Calculated properties

Er211 (Pnma) by hybrid DFT (HSE06) (remark: 4f levels left out) -> computed E_gap 3.76 eV
KSr2NpO5 (Immm) by r2SCAN+U -> computed E_gap 1.91 eV
Pr2OSe2 (P2_1/c) by hybrid DFT (HSE06) (remark: 4f levels left out) -> computed E_gap 2.90 eV
Ca5AgIn4 (P4/mmm) by DFT (r2SCAN) -> computed E_gap 0.00 eV
Nb3In (P4/mmm) by DFT (r2SCAN) -> computed E_gap 0.00 eV; vs observed: Nb3In (Pm-3n): band gap = 0 eV (a metal, no gap)
K2B10O14(OH)4·H2O (P-1) by DFT (r2SCAN) -> computed E_gap 6.61 eV
Rb2YbBr4 (I4/mmm) by r2SCAN+rVV10 -> computed E_gap 0.52 eV
Mn3TiS6 (R3) by hybrid DFT (HSE06) -> computed E_gap 0.00 eV
KCd4As3 (R-3m) by hybrid DFT (HSE06) -> computed E_gap 0.08 eV
BaCaPt2Sn4 (Amm2) by DFT (r2SCAN) -> computed E_gap 0.00 eV
SrLaIn4 (F-43m) by DFT (r2SCAN) -> computed E_gap 0.00 eV
UCu2As2 (P-3m1) by DFT (r2SCAN) -> computed E_gap 0.00 eV